formula	symmetry	system	functional	average volume per atom [Å³/atom]	observed
Br2ClTi	Amm2, orthorhombic	-	r2SCAN+D3(BJ)	27	-
indium bismuthide	P4/nmm, tetragonal	+3% biaxial strain in the (100) plane	r2SCAN	32	unstrained InBi (P4/nmm): volume = 29.88 Å³/atom (diffraction)
AlGaS2Te	Pmm2	-	HSE06	26	-
AlLuSe4Zn	I-4, tetragonal	-	r2SCAN	27	-
Co4NiPd4	I4/mmm, tetragonal	-	PBEsol	12	-
AlAsGa3P2Sb	P1, triclinic	at 4 GPa	r2SCAN	22	-
Pb5S5SeSn	Pm, monoclinic	-2% uniaxial strain along [100]	MS-PBEl	27	-
Na3Ca3Sb2Bi	P-62m	-	HSE06	29	-
carbon disulphide	Cmce, orthorhombic	-	r2SCAN+D3(BJ)	26	-
Co4ReY	F-43m, cubic	-	PBEsol	13	-
W6NiGa	Pm-3	+3.6% biaxial strain in the (110) plane	PBEsol	15	-
C4MnNO5	C2/c, monoclinic	-	PET-OMAD-S+D3(BJ) (machine-learned potential)	15	-